Calculated properties

Compound, Symmetry, System, Theory, Remark, Atomic volume [Å3/atom], measured
Y2ErAuZn2, #164, -, HSE12, doubtful, 23, -
indium tantalate (InTaO4), #65, ε_biax = +1.5% in the (001) plane, PBEsol, -, 13, unstrained InTaO4 (P2/c): volume 11.98 Å³/atom (diffraction)
BaLaN, #129, -, HSE12s, -, 33, -
IrNiSi4, #166, -, r2SCAN, -, 14, -
Ag3NbS3Se, R3m, -, PET-OMat-S (machine-learned potential), -, 29, -
KLu2NbO6, #146, -, BLYP, -, 15, -
AgCu2Sn, #40, -, r2SCAN, -, 16, -
MoNi, #51, -, MACE-MPA-0 (machine-learned potential), -, 13, -
Ca2PtGaO6, R-3, -, LDA, -, 11, -
Ga3AlP4, #160, under uniaxial strain of -2.4% in the [0001] direction, r2SCAN, -, 20, -
B20 PtAl, #198, under uniaxial strain of +1.2% in the [111] direction, MACE-MPA-0 (machine-learned potential), -, 15, -
TiIrPtFe, #47, -, r2SCAN, doubtful, 14, -
InAuI2, C2/m, +1% uniaxial strain along [100], PBEsol, -, 38, -
Ba3Se2Te, #164, -, PET-OMAD-S (machine-learned potential), -, 37, -
Mg2SO, #65, -, MACE-MPA-0 (machine-learned potential), -, 18, -
Y2ZrAg3, #164, -, N12, -, 22, -
YHSe2, #31, -, LDA, -, 22, -
CsLiZnTe2, #119, -, rSCAN, -, 32, -
Ti4ZrN4, #87, ε_biax = -1.5% in the (001) plane, HSE06, -, 11, -
Mg2ScPd3, #123, -, r2SCAN, -, 17, -
KLi5F6, #12, -, PBEsol+D3(BJ), -, 10, -
Hf2ZrPt3Ni3Zn3, #44, -, HSE06, -, 15, -
Y2Sc3N5, #12, -, HSE06, -, 13, -
NbWGeC3, P3m1, -, r2SCAN, -, 13, -